First-principles data

compound	symmetry	case	experiment	theory	remark	result
CuAlSi2As4	Pc	-	-	HSE	-	atomic volume 21 Å3/atom
BiAuI2Br2	C2/m	-	-	r²SCAN	-	theoretical density 5.77 g/cc; cohesion energy 2.30 eV atom⁻¹
La3AlO6	Cmc21	-	-	r²SCAN	without LO-TO splitting	top zone-centre optical mode 717 cm^-1
Ba3Ni4P4H2	I4/mmm	-	-	r²SCAN	-	magnetic moment per atom 0.0 μB/atom
Li2SnBi	P4/mmm	-	-	GGA-PBEsol	-	formation energy -0.4 eV atom⁻¹
rhombohedral LaGaO3	-	-	LaGaO3 (perovskite, Pnma): density = 7.208 g/cm³ (from unit-cell volume)	r²SCAN	-	theoretical density 7.23 g/cc; energy above the convex hull of competing phases -15 meV atom⁻¹; cohesion energy 6.02 eV atom⁻¹
RbCuSe	Cmcm	-	-	HSE	-	formation energy -0.8 eV atom⁻¹
Ta3SbS4Cl2	C2/m	-	-	optB86b-vdW	-	formation energy -1.1 eV atom⁻¹
K2MoO3F2	Pna21	-	-	r²SCAN	-	algebraically smallest principal piezoelectric strain constant under a polar-axis field -9.1 pC/N; highest piezoelectric coupling k² for thickness-shear vibration 7.3 %; largest thin-film transverse piezoelectric coefficient e31,f 0.48 C/m²; highest thin-film figure of merit for energy harvesting (e31,f²/ε) 2.8 GPa
beta-VO(PO4)	Pnma	-	volume = 11.87 Å³/atom (diffraction)	r2SCAN+rVV10	-	atomic volume 12 Å3/atom
Li2As	Fm-3m	temperature: 300	-	PET-OMAD, anharmonic (SCPH), static frequency at 300 K, on a structure that the potential relaxed and DFT didn't	-	static-limit frequency of the softest q = 0 optical phonon at room temperature from SCPH with a machine-learned force field 276 cm^-1
CaAu2	P6/mmm	-	-	GGA-PBEsol	-	theoretical density 11.05 g/cc; N(EF) 0.32 per eV per atom
Zr2BI2	P-3m1	-	-	LDA	-	theoretical density 6.54 g/cc; N(EF) 0.30 per eV per atom
NaBa2Bi3	I4mm	-	-	r2SCAN+rVV10	-	magnetic moment per atom 0.0 μB/atom
Al4Si2C5	R-3m	-	-	r²SCAN	-	atomic volume 11 Å3/atom
RbKSn4	Cm	compare: mixture	-	RPBE	-	GGA-RPBE atomic volume 38.92 Å3/atom; formation energy computed using the RPBE functional -0.166 eV atom⁻¹